Simulation summary

At the DFT (PBEsol) level, Hf3Ti2In (space group Cmmm, No. 65) (under 6 GPa) shows an atomic volume of 18.8 Å3/atom. According to r2SCAN meta-GGA, CuHg2GaSe4 (space group I-4, No. 82) has an atomic volume of 25.4 Å3/atom. At the HSE06 hybrid DFT level, Zr3Ti3MnCo2Pd3 (space group Cmm2, No. 35) shows an atomic volume of 15.5 Å3/atom. According to DFT (PBEsol), BSi2Sb (space group I-42d, No. 122) has an atomic volume of 18.2 Å3/atom. In experiments on PdSn (Pnma), the volume is 18.74 Å³/atom (diffraction). At the DFT (PBEsol) level, PdSn (space group Cmcm, No. 63) shows an atomic volume of 18.6 Å3/atom. According to Stillinger-Weber (force field), ordered CdS0.8Te0.2 (space group I-4m2, No. 119) has an atomic volume of 26.5 Å3/atom. According to PET-OMAD-S (machine-learned potential), CuCdAlS3 (space group Cm, No. 8) has an atomic volume of 20.0 Å3/atom. At the DFT (PBEsol) level, Rh2PdAl (space group I4/mmm, No. 139) shows an atomic volume of 13.8 Å3/atom. At the PET-OMat-S (machine-learned potential) level, InGa2P3 (space group I-4m2, No. 119) ((001) plane strained biaxially by +2.4%) shows an atomic volume of 23.2 Å3/atom. At the DFT-LDA level, Sc6O (space group P-31m, No. 162) (under 2 GPa) shows an atomic volume of 18.9 Å3/atom. According to SevenNet-l3i5 (machine-learned potential), CsTlIn2I4 (space group P2/m) (-1% uniaxial strain along [010]) has an atomic volume of 47.8 Å3/atom. At the AM05 level, HfV3P2 (space group I4mm, No. 107) shows an atomic volume of 13.6 Å3/atom.